{"formula": "tarapacaite (K2CrO4)", "xc": "PBE0", "formation energy [eV per atom]": -1.9, "expt.": "formation enthalpy -333.4 kcal/mol (291 K)"}
{"formula": "chalcopyrite LiInTe2", "xc": "AM05", "formation energy [eV per atom]": -0.6}
{"formula": "B2 ZrCo", "sg": "Pm-3m", "xc": "r2SCAN0", "formation energy [eV per atom]": -0.5, "expt.": "formation enthalpy -71.6 kJ/mol (298 K, direct synthesis calorimetry)"}
{"formula": "A-type Pr2O3", "sg": "P-3m1", "xc": "optB88-vdW", "formation energy [eV per atom]": -3.6, "expt.": "formation enthalpy -1820 kJ/mol (A-type (hexagonal), 298.15 K)"}
{"formula": "scheelite-type HfGeO4", "xc": "LAK", "formation energy [eV per atom]": -2.9}
{"formula": "CaB3O3(OH)5·4H2O", "sg": "P21/c", "xc": "vdW-DF-cx", "remark": "it relaxed far from the starting structure", "formation energy [eV per atom]": -1.6}
{"formula": "BiVO2(SeO3)2", "sg": "P21/c", "xc": "vdW-DF3-opt2", "formation energy [eV per atom]": -1.5}
{"formula": "BiCu3S3", "sg": "P212121", "xc": "MS2", "remark": "it relaxed far from the starting structure", "formation energy [eV per atom]": -0.1, "expt.": "formation enthalpy -210 kJ/mol (at 298 K, by electromotive force measurements)"}
{"formula": "matlockite-type BaClF", "sg": "P4/nmm", "xc": "DFT-LDA", "formation energy [eV per atom]": -3.5}
{"formula": "Sr-åkermanite (Sr2MgSi2O7)", "sg": "P-421m", "xc": "r2SCAN+rVV10", "formation energy [eV per atom]": -3.3, "expt.": "formation enthalpy -921.74 kcal/mol (298 K)"}
{"formula": "trigonal PtSe2", "sg": "P-3m1", "xc": "HSEsol", "formation energy [eV per atom]": -0.5}
{"formula": "layered LiCoO2", "xc": "rVV10", "formation energy [eV per atom]": -1.7, "expt.": "formation enthalpy -679.6 kJ/mol (powder, 300 K)"}